{"formula": "NiPt", "sg": "R-3m, no. 166", "xc": "DFT-LDA", "length of lattice vector a [angstrom]": 2.666, "lattice parameter c [angstrom]": 12.42}
{"formula": "CoAl2", "sg": "P-3m1, no. 164", "case": "Ga_Al defect, x_Ga = 12.5%", "xc": "DFT (PBEsol)", "length of lattice vector a [angstrom]": 2.758, "lattice parameter c [angstrom]": 6.060, "doped-site bond distance d_avg, averaged over the 3 nearest neighbours [angstrom]": 2.449, "change in average atomic volume [%]": -0.014}
{"formula": "ordered MoS1.25Se0.75", "sg": "Pm, no. 6", "case": "Cl_S defect (site 5 of 5), x_Cl = 20%", "xc": "PBE+D3(BJ)", "length of lattice vector a [angstrom]": 5.516, "b [angstrom]": 3.193, "lattice parameter c [angstrom]": 12.47, "doped-site bond distance d_avg, averaged over the 3 nearest neighbours [angstrom]": 2.528, "change in average atomic volume [%]": 0.687}
{"formula": "Au3Ag3Sn2", "sg": "Amm2, no. 38", "xc": "DFT (PBE)", "length of lattice vector a [angstrom]": 4.876, "b [angstrom]": 6.147, "lattice parameter c [angstrom]": 10.43}
{"formula": "ordered Zr0.5Ti0.5Si", "sg": "Pmn21, no. 31", "case": "Ta_Ti defect, x_Ta = 25%", "xc": "r2SCAN meta-GGA", "length of lattice vector a [angstrom]": 3.723, "b [angstrom]": 6.748, "lattice parameter c [angstrom]": 5.170, "doped-site bond distance d_avg, averaged over the 7 nearest neighbours [angstrom]": 2.662, "change in average atomic volume [%]": 0.056}
{"formula": "NaCuO", "sg": "I4/mmm, no. 139", "case": "Ni_Cu defect, substitution level 1/12", "xc": "DFT (PBEsol)", "length of lattice vector a [angstrom]": 8.732, "lattice parameter c [angstrom]": 4.701, "doped-site bond distance d_avg, averaged over the 2 nearest neighbours [angstrom]": 1.779, "change in average atomic volume [%]": -0.199}
{"formula": "copper diselenite", "sg": "P-1, no. 2", "case": "Fe_Cu defect, substitution level 1/4", "xc": "rev-vdW-DF2", "length of lattice vector a [angstrom]": 4.876, "b [angstrom]": 6.564, "lattice parameter c [angstrom]": 8.026, "doped-site bond distance d_avg, averaged over the 4 nearest neighbours [angstrom]": 1.984, "change in average atomic volume [%]": -0.703}
{"formula": "ordered Al0.5Ga0.5P", "sg": "Pmmn, no. 59", "xc": "DFT (PBEsol)", "length of lattice vector a [angstrom]": 3.585, "b [angstrom]": 5.038, "lattice parameter c [angstrom]": 7.215, "ρ [g/cm^3]": 4.044, "average nearest-neighbor distance [angstrom]": 2.516, "minimum interatomic distance [angstrom]": 2.512}
{"formula": "Ti2Si3C5", "sg": "R3m", "case": "N substituting for C (site 3 of 5), 20% N", "xc": "DFT (PBEsol)", "length of lattice vector a [angstrom]": 3.142, "lattice parameter c [angstrom]": 39.01, "doped-site bond distance d_avg, averaged over the 4 nearest neighbours [angstrom]": 1.931, "change in average atomic volume [%]": -1.879}
{"formula": "Ge5Si3", "sg": "P3m1", "case": "As substituting for Ge (site 2 of 5), 1 in 20", "xc": "r2SCAN meta-GGA", "length of lattice vector a [angstrom]": 3.945, "lattice parameter c [angstrom]": 12.89, "doped-site bond distance d_avg, averaged over the 4 nearest neighbours [angstrom]": 2.470, "change in average atomic volume [%]": 0.379}
{"formula": "ScGaN2", "sg": "R-3m", "case": "Si substituting for N, 25% Si", "xc": "DFT (PBE)", "length of lattice vector a [angstrom]": 3.144, "lattice parameter c [angstrom]": 17.43, "doped-site bond distance d_avg, averaged over the 6 nearest neighbours [angstrom]": 2.762, "change in average atomic volume [%]": 16.73}
{"formula": "Bi2TaSbO8", "sg": "Cm", "xc": "DFT (PBEsol)", "length of lattice vector a [angstrom]": 14.98, "b [angstrom]": 3.940, "lattice parameter c [angstrom]": 5.538, "ρ [g/cm^3]": 8.626, "average nearest-neighbor distance [angstrom]": 2.019, "conventional unit cell angle β [deg]": 90.41}
{"formula": "Ti2CN", "sg": "R-3m, no. 166", "case": "O_C defect, x_O = 25%", "xc": "DFT (PBE)", "length of lattice vector a [angstrom]": 3.034, "lattice parameter c [angstrom]": 14.82, "doped-site bond distance d_avg, averaged over the 6 nearest neighbours [angstrom]": 2.201, "change in average atomic volume [%]": -0.334}
{"formula": "Al6As5Sb", "sg": "P3m1", "xc": "DFT (PBE)", "length of lattice vector a [angstrom]": 4.111, "lattice parameter c [angstrom]": 20.16}
{"formula": "SiGe2N4", "sg": "P21/m, no. 11", "case": "Al_Si defect, substitution level 1/4", "xc": "DFT (PBE)", "length of lattice vector a [angstrom]": 7.991, "b [angstrom]": 3.060, "lattice parameter c [angstrom]": 8.033, "doped-site bond distance d_avg, averaged over the 4 nearest neighbours [angstrom]": 1.856, "change in average atomic volume [%]": 1.744}
{"formula": "Ba2ZrNbO6", "sg": "P4/mmm, no. 123", "xc": "DFT (PBE)", "length of lattice vector a [angstrom]": 4.177, "lattice parameter c [angstrom]": 8.346}
{"formula": "ordered Mg0.5Cd0.5SnO3", "sg": "R3, no. 146", "case": "Sb_Sn defect (site 1 of 2), substitution level 1/8", "xc": "DFT (PBEsol)", "length of lattice vector a [angstrom]": 5.414, "lattice parameter c [angstrom]": 14.45, "doped-site bond distance d_avg, averaged over the 6 nearest neighbours [angstrom]": 2.036, "change in average atomic volume [%]": 0.784}
{"formula": "NaCl-type yttrium monoselenide", "xc": "DFT-LDA", "length of lattice vector a [angstrom]": 5.649, "ρ [g/cm^3]": 6.185, "average nearest-neighbor distance [angstrom]": 2.825, "average distance d_avg from Y to the 6 nearest atoms [angstrom]": 2.825, "experiment": "a = 5.703 Å (diffraction)"}
{"formula": "strontium iodide", "sg": "Pnma, no. 62", "case": "Te_I defect (3-fold site), substitution level 1/16", "xc": "DFT (PBE)", "length of lattice vector a [angstrom]": 12.57, "b [angstrom]": 5.030, "lattice parameter c [angstrom]": 8.550, "doped-site bond distance d_avg, averaged over the 3 nearest neighbours [angstrom]": 3.315, "change in average atomic volume [%]": 0.340}
{"formula": "Ba2YCu3O8", "sg": "P4/mmm, no. 123", "xc": "r2SCAN meta-GGA", "length of lattice vector a [angstrom]": 3.884, "lattice parameter c [angstrom]": 11.42}
{"formula": "RhRu2", "sg": "P-3m1", "xc": "DFT (PBE)", "length of lattice vector a [angstrom]": 2.697, "lattice parameter c [angstrom]": 6.617, "ρ [g/cm^3]": 12.16, "average nearest-neighbor distance [angstrom]": 2.656, "minimum interatomic distance [angstrom]": 2.635}
{"formula": "trigonal tellurium", "sg": "P3121, no. 152", "xc": "PBE+D3(BJ)", "length of lattice vector a [angstrom]": 4.316, "lattice parameter c [angstrom]": 5.967, "experiment": "a = 4.457, c = 5.927 Å (A8, hexagonal, 298 K)"}
{"formula": "TaNbMoSi6", "sg": "P2, no. 3", "xc": "DFT (PBE)", "length of lattice vector a [angstrom]": 4.735, "b [angstrom]": 6.567, "lattice parameter c [angstrom]": 4.772}
{"formula": "TiNbGe4", "sg": "C2, no. 5", "case": "Mg_Ti defect, substitution level 1/5", "xc": "DFT (PBE)", "length of lattice vector a [angstrom]": 3.746, "b [angstrom]": 14.43, "lattice parameter c [angstrom]": 3.755, "doped-site bond distance d_avg, averaged over the 10 nearest neighbours [angstrom]": 2.848, "change in average atomic volume [%]": 1.362}